{"formula": "cobalt pentlandite (Co₉S₈)", "experiment": "volume = 14.39 Å³/atom (diffraction)", "xc": "r2SCAN", "volume [Å³/atom]": 13}
{"formula": "orthorhombic NbTaZrN₃", "sg": "Imm2, no. 44", "case": "uniaxial [100] strain of +1%, laterally clamped", "xc": "PET-OMat-S (machine-learned potential)", "energy relative to the unstrained cell [meV/atom]": 1.487, "uniaxial stress, positive in tension [GPa]": 4.078}
{"formula": "rhombohedral WMg₆TeO₁₂", "sg": "R3̄, no. 148", "xc": "PBEsol", "lowest optical phonon at the zone centre (negative if imaginary) [cm⁻¹]": 110.3, "mean electronic relative permittivity": 3.727, "long-wavelength refractive index (mean over directions)": 1.931, "birefringence (extraordinary less ordinary index)": -0.048}
{"formula": "half-Heusler TiCoSb", "sg": "F-43m", "experiment": "a = 5.883 Å (C1b half-Heusler, X-ray powder diffraction)", "xc": "r2SCAN", "lattice constant a [Å]": 5.853, "density [g/cm³]": 7.572, "mean distance to the nearest neighbour [Å]": 2.534, "shortest distance from Sb to its first shell of neighbours [Å]": 2.534, "longest distance from Sb to its first shell of neighbours [Å]": 2.534}
{"formula": "monoclinic RuCr₃As₄", "sg": "P2/m, no. 10", "xc": "r2SCAN", "remark": "doubtful: it includes the strain energy of another functional's geometry", "formation energy [eV/atom]": -0.3}
{"formula": "cubic LaB₆", "sg": "Pm3̄m, no. 221", "case": "at the lattice parameters of YB₆", "experiment": "unstrained LaB6 (Pm-3m): C11 = 453 GPa; unstrained LaB6 (Pm-3m): Young's modulus = 400 GPa, C12 = 18 GPa (single crystal, 200 K, ultrasonic), C44 = 84 GPa (single crystal, 200 K, ultrasonic)", "xc": "PBE", "density of states within about 0.2 eV of the Fermi level [states/eV per atom]": 0.116, "shear modulus (Hill average) [GPa]": 141.6, "Young's modulus (Hill average) [GPa]": 344.7, "elastic constant C11 [GPa]": 525.2, "elastic constant C12 [GPa]": 41.72, "elastic constant C44 [GPa]": 97.50}
{"formula": "orthorhombic GeSi₂O₆", "sg": "C222, no. 21", "xc": "PET-MAD-S 1.6 (machine-learned potential)", "volume [Å³/atom]": 15}
{"formula": "La2NiSnO6", "sg": "P21/c", "case": "spins ferromagnetic", "xc": "vdW-DF-C09", "largest spin moment on one atom [μB]": 1.544}
{"formula": "rhombohedral ZnHfO₃", "sg": "R32, no. 155", "xc": "PBEsol", "lattice constant a [Å]": 5.256, "lattice constant c [Å]": 14.52, "density [g/cm³]": 8.369, "mean distance to the nearest neighbour [Å]": 2.025, "shortest distance from Hf to its first shell of neighbours [Å]": 2.030, "longest distance from Hf to its first shell of neighbours [Å]": 2.159}
{"formula": "tetragonal NiCoSi₄", "sg": "I4₁/amd, no. 141", "xc": "PBEsol", "density of states within about 0.4 eV of the Fermi level [states/eV per atom]": 0.188}
{"formula": "hexagonal Zn₂Ti", "sg": "P6₃/mmc, no. 194", "xc": "PBE", "remark": "doubtful", "density of states within about 0.4 eV of the Fermi level [states/eV per atom]": 0.672}
{"formula": "orthorhombic Ru₃MoTa₂Si₃", "sg": "Amm2, no. 38", "xc": "r2SCAN+rVV10", "calculated band gap [eV]": 0.0}
{"formula": "orthorhombic SnO", "sg": "Pmn2₁, no. 31", "xc": "r2SCAN+rVV10", "remark": "doubtful", "lattice constant c [Å]": 3.995}
{"formula": "orthorhombic Zn₂AuMn₃", "sg": "Cmmm, no. 65", "xc": "MACE-MPA-0 (machine-learned potential)", "volume [Å³/atom]": 15}
{"formula": "hexagonal SbVS₄", "sg": "P6₃/mmc, no. 194", "xc": "PBE+D3(BJ)", "formation energy [eV/atom]": -0.4}
{"formula": "rhombohedral GaAuSeTe", "sg": "R3m, no. 160", "xc": "PBE+D3(BJ)+SOC", "calculated band gap [eV]": 0.0}
{"formula": "monoclinic PtZr₃Si₄", "sg": "Pm, no. 6", "xc": "SevenNet-0 (machine-learned potential)", "shear modulus (Hill average) [GPa]": 36.21, "Young's modulus (Hill average) [GPa]": 98.88, "Poisson's ratio (Hill average)": 0.366, "longitudinal speed of sound in a polycrystal [km/s]": 4.962, "transverse speed of sound in a polycrystal [km/s]": 2.284, "elastic Debye temperature [K]": 295.8}
{"formula": "rock-salt SnTe", "sg": "Fm-3m", "experiment": "shear modulus = 19.7 GPa (ultrasonic pulse echo), Young's modulus = 51.2 GPa (ultrasonic pulse echo), C11 = 109.3 GPa (cubic, 293 K), C12 = 7.5 GPa (298 K), C44 = 9.7 GPa (rock salt, 293 K), Poisson's ratio = 0.267 (isotropic average of measured elastic constants)", "xc": "PBEsol", "shear modulus (Hill average) [GPa]": 31.00, "Young's modulus (Hill average) [GPa]": 76.34, "elastic constant C11 [GPa]": 137.9, "elastic constant C12 [GPa]": 2.11, "elastic constant C44 [GPa]": 17.20, "Poisson's ratio (Hill average)": 0.231}
{"formula": "rhombohedral Y₂O₃", "sg": "R3̄c, no. 167", "xc": "MS2", "remark": "doubtful", "hole mass (harmonic mean over directions) [m_e]": 2.099}
{"formula": "AlB3N2P2", "sg": "Pmm2", "xc": "PBEsol", "hole mass (harmonic mean over directions) [m_e]": 0.358}
{"formula": "trigonal ordered Si₀.₅Ge₀.₅", "sg": "P3m1, no. 156", "case": "-2% uniaxial deformation along [0001]", "xc": "PBEsol", "energy relative to the unstrained cell [meV/atom]": 4.371, "uniaxial stress, positive in tension [GPa]": -3.237}
{"formula": "NbWSe4", "case": "sheet, +1% biaxial strain in its plane", "xc": "PBE", "density of states within about 0.2 eV of the Fermi level [states/eV per atom]": 0.543, "energy relative to the unstrained cell [meV/atom]": 2.266, "mean in-plane stress, positive in tension [N/m]": 1.196}
{"formula": "ZrSi2-type HfGe₂", "xc": "AM05+SOC", "density of states within about 0.2 eV of the Fermi level [states/eV per atom]": 0.278}
{"formula": "tetragonal ordered PbHf₀.₅Ti₀.₅O₃", "sg": "I4/m, no. 87", "case": "+1.5% uniaxial deformation along [100]", "xc": "MACE-MPA-0 (machine-learned potential)", "volume [Å³/atom]": 13}
{"formula": "Au3Cu3Sn2", "sg": "P-6m2", "xc": "PET-OMat-S (machine-learned potential)", "lowest optical phonon at the zone centre (negative if imaginary) [cm⁻¹]": 13.83}
{"formula": "Pb2TiZrO6", "sg": "P4/mmm", "xc": "PBEsol", "density [g/cm³]": 8.176, "mean distance to the nearest neighbour [Å]": 2.140, "lattice constant a [Å]": 4.055, "lattice constant c [Å]": 8.024, "mean distance from the Ti site to its 6 nearest neighbours [Å]": 1.986}
{"formula": "HfTiN2", "sg": "P-6m2", "xc": "PET-MAD-S 1.6 (machine-learned potential)", "volume [Å³/atom]": 11}
{"formula": "rhombohedral Ca₂F₃Cl", "sg": "R3m, no. 160", "xc": "HSE06@PBE", "calculated band gap [eV]": 7.5}
{"formula": "orthorhombic ordered Hf₀.₅Ti₀.₅TaO₄", "sg": "C222, no. 21", "xc": "MACE-MPA-0 (machine-learned potential)", "lowest optical phonon at the zone centre (negative if imaginary) [cm⁻¹]": 18.58}
{"formula": "tetragonal AuNaSe", "sg": "P4/nmm, no. 129", "xc": "rev-vdW-DF2", "volume [Å³/atom]": 23}
{"formula": "rock-salt LaN", "xc": "PBEsol", "shear modulus (Hill average) [GPa]": 69.69, "Young's modulus (Hill average) [GPa]": 177.2, "elastic constant C11 [GPa]": 220.9, "elastic constant C12 [GPa]": 83.39, "elastic constant C44 [GPa]": 70.32, "Poisson's ratio (Hill average)": 0.272}
{"formula": "FePt", "sg": "Pm-3m", "case": "on the lattice of FeCo", "xc": "PET-OMat-S (machine-learned potential)", "remark": "without LO-TO splitting", "highest zone-center phonon frequency [cm-1]": 305}